At the GW (G₀W₀@r2SCAN) level, Sc2Te3 (Fddd) (start: r²SCAN) shows a calculated bandgap energy of 1.1 eV.
According to r2SCAN, B₆Fe₇Ni₁₆ (I4/mmm) has a calculated bandgap energy of 0.0 eV.
According to r2SCAN, MgTe6O13 (R-3) has a calculated bandgap energy of 3.5 eV.
At the HSE06+D3 level, AlGa₂Hg₂InS₈ (P2) shows a calculated bandgap energy of 2.8 eV.
According to HSE06, F₆NiZn (R-3) has a calculated bandgap energy of 3.7 eV.
According to r2SCAN+rVV10, Ac2SiCl2 (P-3m1) has a calculated bandgap energy of 0.8 eV.
At the DD-r2SCANH with spin-orbit coupling level, As₄Mg₂SiSn (I-4) shows a calculated bandgap energy of 2.0 eV.
According to HSE06, As₄S₂Se (Pnma) has a calculated bandgap energy of 2.5 eV.
At the HSE06 level, Na₂₆Nb₇O₃₂Sc (P1) shows a calculated bandgap energy of 4.3 eV.
According to r2SCAN, Al₂LiRh (P-3m1) has a calculated bandgap energy of 0.0 eV.
At the HSE06 level, Zn4GaAl5Se12 (P1) shows a calculated bandgap energy of 3.2 eV.
According to HSEsol, CuI₁₆K₇Pb₄ (Pm) has a calculated bandgap energy of 3.3 eV.
At the HSE06 level, Bi₃FIKO₃S (P2₁/m) shows a calculated bandgap energy of 1.5 eV.
According to HSE06, LiNbSeS (P63mc) has a calculated bandgap energy of 1.1 eV.
At the HSE06 level, AgTaO3 (Pnma) shows a calculated bandgap energy of 3.4 eV.
According to HSE06, MnNb₇S₁₆ (Pmma) has a calculated bandgap energy of 0.0 eV.
According to HSE06, Ni₆P₂S (P-62m) has a calculated bandgap energy of 0.0 eV.
According to HSE06, Cs5As3O10 (C2) has a calculated bandgap energy of 5.3 eV.
According to DD-RSH-CAM with spin-orbit coupling, alpha-PbO2-type O₂Sn (Pbcn) has a calculated bandgap energy of 4.4 eV. Experiment gives O2Sn (Pbcn) a band gap of 3.74 eV (film, optical transmission).
At the HSE06 level, R-Nb₂O₅ shows a calculated bandgap energy of 3.6 eV. In the lab, Nb2O5 (phase not stated) shows a band gap of 3.4 eV (approximate).
According to evGW0, orthorhombic BeN₂Si has a calculated bandgap energy of 7.6 eV.
According to HSE06, Cu3Ga3Si5P8S4 (I-4) has a calculated bandgap energy of 2.0 eV.
At the r2SCAN level, Nb9VO25 (I-4) shows a calculated bandgap energy of 2.5 eV.
At the r2SCAN level, B₂C₂Mg (Pbcm) shows a calculated bandgap energy of 1.1 eV.